- CrAl (space group Fd-3m): PBEsol+SOC net magnetic moment 0.00 μB/atom
- trigonal Zn₃Bi₂ (space group P3̄m1, trigonal): MACE-MPA-0 (machine-learned potential) lowest optical phonon at the zone centre (negative if imaginary) 35.71 cm⁻¹
- hexagonal BaAu₂ (space group P6/mmm, hexagonal): DFT (PBEsol) density 10.82 g/cm³, lattice constant a 4.772 Å, lattice constant c 4.132 Å; vs expt.: a = 4.804, c = 4.119 Å (diffraction)
- tetragonal Cs₂PbF₂Br₄ (space group I4/mmm, tetragonal), using the Cs₂PbF₂Cl₄ cell parameters: HSE06 hybrid DFT theoretical band gap 1.85 eV
- trigonal CsRbPdSi₂ (space group P3m1, trigonal): r2SCAN meta-GGA mean electron effective mass 0.36 m_e
- tetragonal Ta₂WGe₂ (space group P4/mbm, tetragonal): PET-OMat-S (machine-learned potential) (remark: without LO-TO splitting) highest zone-center phonon frequency 279 cm-1
- rhombohedral GaAl₄N₂Sb₃ (space group R3m, rhombohedral): DFT-LDA density of states within about 0.2 eV of the Fermi level 0.179 states/eV per atom
- monoclinic Al₂W₃Ni (space group C2, monoclinic), P = 8 GPa: SevenNet-l3i5 (machine-learned potential) volume 14.7 Å³/atom
- HfTi2N2 (space group Immm): DFT (PBEsol) density of states within about 0.2 eV of the Fermi level 0.386 states/eV per atom, shear modulus (Hill average) 141.6 GPa, Young's modulus (Hill average) 347.8 GPa, Poisson's ratio (Hill average) 0.228, longitudinal speed of sound in a polycrystal 6.958 km/s, transverse speed of sound in a polycrystal 4.128 km/s
- tetragonal Rb₂InH₅ (space group P4/mmm, tetragonal), using the K₂InH₅ cell parameters: r2SCAN meta-GGA theoretical smallest direct gap 2.069 eV
- AlAsSSe3 (space group P1), +0.8% uniaxial strain along [010]: r2SCAN+D3(BJ) theoretical smallest direct gap 1.468 eV
- BaK2GeSSe3 (space group P1), on the lattice of BaAg2GeSSe3: HSE06 hybrid DFT mean electron effective mass 0.43 m_e
- orthorhombic Co₆Pd₂FeNi (space group Amm2, orthorhombic): r2SCAN meta-GGA density of states within about 0.2 eV of the Fermi level 0.774 states/eV per atom, spin polarisation near the Fermi level -63.25 %, largest spin moment on one atom 3.123 μB
- tetragonal NbCu₈ (space group I4/mmm, tetragonal): PET-OMat-S (machine-learned potential) formation energy 0.12 eV/atom
- triclinic C₁₄H₂₂Cl₂Cu₂N₄O₂ (space group P1̄, triclinic), P = 4 GPa: HSE06+D3(BJ) volume 7.9 Å³/atom; vs expt.: C14H22Cl2Cu2N4O2 (P-1) at ambient pressure: volume = 9.98 Å³/atom (293 K, diffraction)
- monoclinic C₇H₃F₂As (space group P2₁/m, monoclinic): HSE06+D3 volume 13.9 Å³/atom